DFT results

compound & space group & case & theory & result & measured \\
\hline
WSe3 & P4/nmm & - & PBEsol & crystallographic density D$_x$ 5.218 g/cm^3; mean nearest-neighbour (NN) spacing 2.341 Å; cell parameter a 6.644 Å; c 6.067 Å; mean first-shell distance at the Se site 2.393 Å & - \\
In5PAs2Sb2 & R3m & - & PBEsol & crystallographic density D$_x$ 5.504 g/cm^3; mean nearest-neighbour (NN) spacing 2.649 Å; cell parameter a 4.396 Å; c 53.99 Å; mean distance between the indium site and the 4 closest atoms 2.697 Å & - \\
Bi$_2$GaIn & P3m1, no. 156 & - & PBE & crystallographic density D$_x$ 6.820 g/cm^3; mean nearest-neighbour (NN) spacing 2.839 Å; cell parameter a 4.684 Å; c 7.720 Å; mean distance between the indium site and the 4 closest atoms 2.928 Å & - \\
HfO2 & Pbca & - & PBE & crystallographic density D$_x$ 8.833 g/cm^3; mean nearest-neighbour (NN) spacing 2.054 Å; cell parameter a 5.553 Å; b 9.874 Å; c 5.773 Å; mean distance between the hafnium site and the 6 closest atoms 2.094 Å & a = 5.06, b = 10.017, c = 5.228 Å (diffraction, on the paper's own axes); HfO2 (tetragonal, P42/nmc): density 10 g/cm³ (high-temperature form) \\
BaO$_6$SnSrZr & F$\bar{4}$3m, no. 216 & +2.4% biaxial strain in the (001) plane & PBEsol & crystallographic density D$_x$ 6.067 g/cm^3; mean nearest-neighbour (NN) spacing 2.243 Å; shortest O nearest-neighbour distance 2.026 Å; d$_{max}$ from O to its first coordination shell 2.115 Å; strain perpendicular to the (001) plane -1.253 % & - \\
boron orthophosphate & I222, no. 23 & +3% uniaxial strain along [100] & PBE+D3(BJ) & crystallographic density D$_x$ 2.382 g/cm^3; mean nearest-neighbour (NN) spacing 1.533 Å; shortest B nearest-neighbour distance 1.523 Å; d$_{max}$ from B to its first coordination shell 1.523 Å; mean strain normal to the load axis 3.865 % & BPO4 (tetragonal, I-4): density 2.804 g/cm³ (X-ray density, grown by chemical transport) \\
Ge$_3$Pb & P6$_3$mc, no. 186 & - & PBEsol & crystallographic density D$_x$ 6.552 g/cm^3; mean nearest-neighbour (NN) spacing 2.538 Å; cell parameter a 4.208 Å; c 14.05 Å; mean distance between the lead site and the 4 closest atoms 2.675 Å & - \\
BrNNi$_2$ & P3m1, no. 156 & - & PBE & crystallographic density D$_x$ 6.025 g/cm^3; mean nearest-neighbour (NN) spacing 1.988 Å; cell parameter a 3.292 Å; c 6.203 Å; mean first-shell distance at the Ni site 1.868 Å & - \\
calcite-type gallium orthoborate & - & - & PBE & crystallographic density D$_x$ 4.775 g/cm^3; mean nearest-neighbour (NN) spacing 1.514 Å; cell parameter a 4.632 Å; c 14.43 Å; mean distance between the gallium site and the 6 closest atoms 2.024 Å & a = 4.566, c = 14.176 Å (single crystal, 100 K, single-crystal X-ray diffraction) \\
Nb$_2$S$_3$Se & P$\bar{3}$m1, no. 164 & P-3m1 order with 5% unlike pairs & PBE+D3(BJ) & crystallographic density D$_x$ 5.160 g/cm^3; mean nearest-neighbour (NN) spacing 2.486 Å; cell parameter a 3.333 Å; c 24.14 Å & - \\
beta′-AgZn & - & - & PBE & crystallographic density D$_x$ 8.905 g/cm^3; mean nearest-neighbour (NN) spacing 2.758 Å; cell parameter a 3.185 Å; mean distance between the silver site and the 8 closest atoms 2.758 Å & a = 3.16 Å (β', CsCl type, 298 K) \\
AlIn$_3$N$_4$ & Pm, no. 6 & - & r²SCAN & crystallographic density D$_x$ 6.257 g/cm^3; mean nearest-neighbour (NN) spacing 2.021 Å; cell parameter a 5.556 Å; b 3.419 Å; c 5.973 Å; β (conventional cell) 90.24 ° & - \\